Calculated properties

At the SevenNet-0 (machine-learned potential) level, Rh3Ru (P-6m2) (remark: without LO-TO splitting) shows a highest-frequency Γ mode without LO–TO splitting of 217 cm-1.

At the r²SCAN+rVV10 level, SnSb2Te4 (R-3m) (-1.5% uniaxial strain along [1-100]) shows a unit cell dimension a of 4.288 Å, a c lattice constant of 42.40 Å, a calculated density of 6.378 g/cm³, a mean nearest-neighbor separation of 3.040 Å, a minimum first-shell distance around Sn of 3.118 Å and a maximum distance from Sn to its first-shell neighbors of 3.125 Å. Measurements on unstrained SnSb2Te4 (R-3m) find a = 4.296, c = 41.542 Å (powder X-ray diffraction at room temperature). Measurements on unstrained SnSb2Te4 (trigonal, R-3m) find a density of 6.493 g/cm³ (calculated from lattice parameters).

According to HISS, Mg2SrH6 (P-31m) (-2.25% (11-20) biaxial strain, out-of-plane dimension fixed) (remark: without LO-TO splitting) has a highest-frequency Γ mode without LO–TO splitting of 1424 cm-1.

At the LDA level, AlZn3ScO6 (R3m) shows a calculated direct gap E_g,dir of 2.143 eV.

According to GGA-PBEsol, InPt3 (P63/mmc) has a volume per atom of 16 Å³ per atom. Measurements on InPt3 (Pm-3m) find a volume of 15.86 Å³/atom (diffraction).

According to GGA-PBEsol, SnBa2F6 (Immm) has a formation energy of -3.3 eV atom⁻¹.

At the MACE-MPA-0 (machine-learned potential) level, Cu3Ag2Pt (P-6m2) shows an arithmetic mean of the Voigt and Reuss shear moduli of 43.01 GPa, a VRH Young's modulus of 115.6 GPa, an elastic stiffness coefficient c11 of 194.5 GPa, an elastic stiffness coefficient c12 of 107.5 GPa, an elastic stiffness coefficient c13 of 77.76 GPa and an elastic stiffness coefficient c33 of 200.3 GPa.

At the PBEsol+D3(BJ) level, chalcopyrite InLiTe2 (+1.6% (110) biaxial strain) shows an energy difference ΔE with respect to the unstrained lattice of 2.091 meV/atom and an avg. in-plane stress (+ = tension) of 0.765 GPa.

At the LDA level, ordered ZnS0.75Te0.25 (R3m) ([0001] axis strained uniaxially by -4.5%) shows a volume per atom of 20 Å³ per atom.

At the GGA-PBEsol level, SnZn2AuCa (I4mm) (remark: without LO-TO splitting) shows a highest-frequency Γ mode without LO–TO splitting of 176 cm-1.

According to rSCAN, TaHf2Si6 (C222) has an electronic density of states near the Fermi level (within about 0.2 eV) of 0.254 states/eV per atom.

According to MACE-MPA-0 (machine-learned potential), Sc2CaSnO6 (R3) has a lowest zone-center optical phonon frequency (negative if imaginary) of 164.4 cm-1.

At the BEEF-vdW level, Mo2WSTe3Se2 (Cm) (-1.5% (001) biaxial strain) shows a volume per atom of 24 Å³ per atom.

According to PBEsol+U+SOC, MnNaCl3 (R-3) has a total magnetic moment per atom of 1.0 Bohr magnetons per atom.

At the r²SCAN+rVV10 level, CuNiAgTa (I-4m2) shows an electronic density of states near the Fermi level (within about 0.2 eV) of 0.926 states/eV per atom and an average v_F of 2.033 10⁵ m/s.

At the r²SCAN level, Al2ZnZr (P4/mmm) (remark: without LO-TO splitting) shows a highest-frequency Γ mode without LO–TO splitting of 334 cm-1.

At the PBE0 level, half-Heusler IrTiAs (-0.5% (001) biaxial strain) shows a calculated energy gap of 2.3 eV.

At the rVV10 level, PbSO (P21212) (remark: without LO-TO splitting) shows a highest-frequency Γ mode without LO–TO splitting of 490 cm-1.

According to TPSS, AlRuSc2 (Fm-3m) has a volume per atom of 18 Å³ per atom.

According to HSE, Mn2CoGe (F-43m) (+1.5% uniaxial strain along [001]) (remark: without LO-TO splitting) has a highest-frequency Γ mode without LO–TO splitting of 270 cm-1.

At the PET-MAD-S 1.6 (machine-learned potential) level, Al2CuAgTe4 (I-4) shows a formation energy of -0.4 eV atom⁻¹.

According to SG4, MgO (F-43m) has a relative energy vs. the P63/mmc polymorph of 85.87 meV/atom.

At the r²SCAN level, RbCdSb (P63/mmc) shows a formation energy of -0.5 eV atom⁻¹.

According to LDA, TaIrCu (Imm2) has a calculated energy gap of 0.0 eV.

According to r²SCAN, TaNbSn (I4mm) has an ab-plane electron-phonon resistivity at 300 K of 22.16 micro-ohm cm, a c-axis electron-phonon resistivity at 300 K of 18.16 micro-ohm cm, an electron-phonon mass enhancement parameter λ of 0.285 and a conduction-electron mean free path at 300 K of 9.286 nm.

According to r²SCAN, Zr2Ti (I4/mmm) (constrained to the HfZr2 lattice) has a calculated energy gap of 0.0 eV.

At the Stillinger-Weber (force field) level, Zn2CdHgS3Se (Pm) (+1.2% biaxial strain in the (001) plane) (remark: without LO-TO splitting) shows a highest-frequency Γ mode without LO–TO splitting of 431 cm-1.

According to GGA-PBEsol, alpha-Ti (+1% (10-10) biaxial strain) has an electronic density of states near the Fermi level (within about 0.2 eV) of 1.151 states/eV per atom, an average v_F of 2.673 10⁵ m/s, an isotropically averaged Drude plasma energy of 3.885 eV, a bulk resistivity × MFP, directional mean of 11.37 10⁻¹⁶ Ω m², an energy difference ΔE with respect to the unstrained lattice of 1.988 meV/atom and an avg. in-plane stress (+ = tension) of 1.794 GPa. Experiment gives unstrained Ti (P63/mmc) a plasma energy of 2.52 eV (Drude fit by eye to infrared optical constants).

At the HSE06+BSE level, TaGaO4 (F-43m) shows a lowest direct exciton binding energy of 1.717 eV, a first bright exciton energy E_X of 4.923 eV and a 589 nm refractive index with excitonic contributions included of 1.636.

At the PET-OMat-S (machine-learned potential) level, Ga2Al2BP5 (R3m) shows a volume per atom of 19 Å³ per atom.

At the Stillinger-Weber (force field) level, Zn3CdSSeTe2 (Cm) (remark: without LO-TO splitting) shows a highest-frequency Γ mode without LO–TO splitting of 411 cm-1.

According to HSE12s+SOC, SnCuLu (P63/mmc) has a volume per atom of 21 Å³ per atom.